Calculated properties

At the r2SCAN+rVV10 level, CaAg₂Te₂ (P3̄m1) shows a cell volume per atom of 27.0 A^3/atom.
At the r2SCAN level, the Mg₉Ag₆Sb₈ (1 1 0) surface (F4̄3m) shows a γ_surf of 0.48 J m⁻².
According to r2SCAN, the Hg₅CdS₆ (101̄0) surface (P31m) has an E_vac − E_VBM of 5.41 eV.
According to r2SCAN+rVV10, GeTe (P6₃mc) has a G of 21 GPa and a Young modulus of 50 GPa. In the lab, GeTe (R3m) shows a shear modulus of 20 GPa (resonant ultrasound spectroscopy at room temperature). In the lab, GeTe (rhombohedral, R3m) shows a Young's modulus of 58.5 GPa (ceramic, 300 K, derived from ultrasonic sound velocities).
According to Boltzmann equation in PET-MAD, on a structure that the potential relaxed and DFT didn't, CaMgMo3O8 (P63mc) (temperature: 300) has a direction-averaged lattice thermal conductivity at 300 K from the phonon BTE with a machine-learning interatomic potential of 7.76 W/m-K, a highest principal lattice thermal conductivity at 300 K from the Peierls–Boltzmann equation with a machine-learned force field of 10.04 W/m-K, a Boltzmann-transport lattice thermal conductivity κ_l along the poorest-conducting direction at 300 K from a machine-learned force field of 3.20 W/m-K, a max/min LTC anisotropy at 300 K (MLIP-BTE) of 3.14, a mean lattice contribution to the thermal conductivity at 300 K with all elements monoisotopic (Boltzmann equation, machine-learnt potential) of 7.99 W/m-K and a mean relative phonon linewidth at 300 K (BTE, machine-learning potential) of 2.00 %.
At the r2SCAN+rVV10 level, GeBr₂ (Cmcm) shows a cell volume per atom of 35.1 A^3/atom. In experiments on GeBr2 (P21/c), the volume is 30.49 Å³/atom (diffraction).
At the r2SCAN level, Sr₇Pb₂Be₆Ti₈O₃₁ (C2) shows an incompressibility of 153 GPa.
According to r2SCAN, V₆Si₅ (Ibam) has a G of 131 GPa and a Young modulus of 316 GPa.
At the r2SCAN, from the Fermi surface level, L12 TiPt3 (Pm-3m) shows an average plasma frequency of 2.52 eV.
According to r2SCAN, Ca₂La₃Nb₃O₁₄ (P1) has a formation enthalpy of -3.42 eV/atom.
At the the Bethe-Salpeter equation (on r2SCAN's bands) level, Mg3Al2N4 (C2/c) shows a lowest singlet exciton binding energy from the Bethe–Salpeter equation of 0.192 eV, a lowest bright exciton oscillator strength for optimally polarised light of 1.2 per nm³, a first bright exciton's total oscillator strength of 0.40 per nm³, an energy difference ΔE between the first non-dark singlet state and the lowest singlet state of 0.000 meV and an energy of the first bright exciton relative to the lowest singlet exciton of 0.000 meV.
At the Boltzmann equation in r2SCAN level, GdMgRuB₆ (P2/m) (remark: without scattering by electrons or spins; metallic, and in good metals electrons carry most of the heat; the lattice part leaves out scattering by electrons, so may be too high) shows a r2SCAN Boltzmann-transport lattice thermal conductivity anisotropy (highest/lowest direction) at 300 K of 1.72, a κ_lat along the lowest-conductivity axis (T = 300 K, BTE, r²SCAN) of 14.68 W/m-K and an average lattice thermal conductivity at 300 K (r2SCAN) of 19.0 W/m-K.
According to r2SCAN+U, the Lu₃BiMo₂O₁₂ (1 1 2̄) surface (P2/c) has a γ_surf of 0.95 J m⁻².
According to Boltzmann equation in PET-MAD, on a structure that the potential relaxed and DFT didn't, MgZnBe₃S₅ (Imm2) (temperature: 300, grain: 20) has a coherence fraction κ_C/κ_L at 300 K (MLIP, BTE) of 0.56 %, a τ_4ph⁻¹/τ_tot⁻¹ for heat-carrying phonons at T = 300 K (machine-learned potential, Boltzmann equation) of 5.6 %, a phonon mean free path at 50% cumulative lattice thermal conductivity at 300 K (BTE, machine-learning potential) of 61.6 nm, a BTE-calculated a-axis lattice thermal conductivity κ_L at T = 300 K using a machine learning potential (MLP) of 27.42 W/m-K, a lattice thermal conductivity along the b axis at 300 K from the Boltzmann transport equation with a machine-learning potential of 28.04 W/m-K and a c-axis κ_lat at 300 K from Boltzmann transport with a machine-learned force field of 11.90 W/m-K.
According to r2SCAN, the Ta₂W₃Si₁₀ (1 1 2̄) surface (C2/m) has a workfunction of 4.77 eV.
At the r2SCAN level, Pa3Tc2RhSn3 (P-6) shows a cell volume per atom of 21.2 A^3/atom.
At the r2SCAN level, the NiPtPb₂ (202̄1) surface (P3̄m1) (spin-restricted) shows a workfunction of 4.16 eV.
According to r2SCAN, the GeSe (022̄1) surface (R3m) has a γ_surf of 0.34 J m⁻².
According to r2SCAN, the Zr₂Si₃ (1 1 4) surface (I4̄m2) has a workfunction of 4.04 eV.
According to strained cells' stresses (r2SCAN), Cu₃AgP₈ (P1) (temperature: 600, bands: hse06, carriers: holes, doping: 19) has a P-wave modulus M as provided to AMSET of 121 GPa.
According to r2SCAN+rVV10, CsFeAlH₆ (P312) has a cell volume per atom of 11.5 A^3/atom.
According to r2SCAN, CaLuAlSi₂ (Pnma) has a D_calc of 4.96 g cm⁻³, a decomposition energy ΔE_d (compound minus competing phases) of 42 meV/atom, an energy of cohesion of 4.45 eV/atom and a N(E_F) of 0.23 per eV per atom.
According to r2SCAN, C15 LuCo₂ (spin-restricted) has a D_calc of 11.66 g cm⁻³, an energy of cohesion of 4.63 eV/atom and a N(E_F) of 0.975 per eV per atom.
According to r2SCAN, Bi2Ti2O7 (P21) has a cell volume per atom of 12.8 A^3/atom.
According to HSE06, Cu₂ZnSiSe₂S₂ (C2) has a calculated E_g^dir of 2.06 eV.
At the Boltzmann equation in PET-MAD, on a structure that the potential relaxed and DFT didn't level, CdSbP (P4₁2₁2) (temperature: 300) shows a coherence fraction κ_C/κ_L at 300 K (MLIP, BTE) of 3.15 %, a τ_4ph⁻¹/τ_tot⁻¹ for heat-carrying phonons at T = 300 K (machine-learned potential, Boltzmann equation) of 9.2 %, a phonon mean free path at 50% cumulative lattice thermal conductivity at 300 K (BTE, machine-learning potential) of 132.4 nm, a BTE-calculated a-axis lattice thermal conductivity κ_L at T = 300 K using a machine learning potential (MLP) of 3.06 W/m-K, a lattice thermal conductivity along the b axis at 300 K from the Boltzmann transport equation with a machine-learning potential of 3.06 W/m-K and a c-axis κ_lat at 300 K from Boltzmann transport with a machine-learned force field of 2.72 W/m-K.
At the strained cells' stresses (r2SCAN+U) level, Ag₃Cu₈AuO₆ (C2/m) (temperature: 600, bands: hse06, carriers: electrons, doping: 19) shows a P-wave modulus M as provided to AMSET of 100 GPa.
According to r2SCAN, BaPO₃F (Pnma) has a formation enthalpy of -3.12 eV/atom.
According to Boltzmann equation in PET-MAD, on a structure that the potential relaxed and DFT didn't, Pb₂P₂O₇ (P1̄) (temperature: 300) has a direction-averaged lattice thermal conductivity at 300 K from the phonon BTE with a machine-learning interatomic potential of 0.80 W/m-K, a highest principal lattice thermal conductivity at 300 K from the Peierls–Boltzmann equation with a machine-learned force field of 0.88 W/m-K, a Boltzmann-transport lattice thermal conductivity κ_l along the poorest-conducting direction at 300 K from a machine-learned force field of 0.69 W/m-K, a max/min LTC anisotropy at 300 K (MLIP-BTE) of 1.29, a mean lattice contribution to the thermal conductivity at 300 K with all elements monoisotopic (Boltzmann equation, machine-learnt potential) of 0.80 W/m-K and a mean relative phonon linewidth at 300 K (BTE, machine-learning potential) of 6.65 %.
According to HSE06, SbAs₃O₆ (P2₁3) has a cell volume per atom of 23.0 A^3/atom.
At the r2SCAN level, Re₃CoOs (P2₁/m) shows a cell volume per atom of 13.7 A^3/atom.
At the HSE06 level, La₆RhO₁₂ (R3̄) shows a calculated E_g^dir of 1.48 eV and a calculated E_g (with SOC) of 1.47 eV.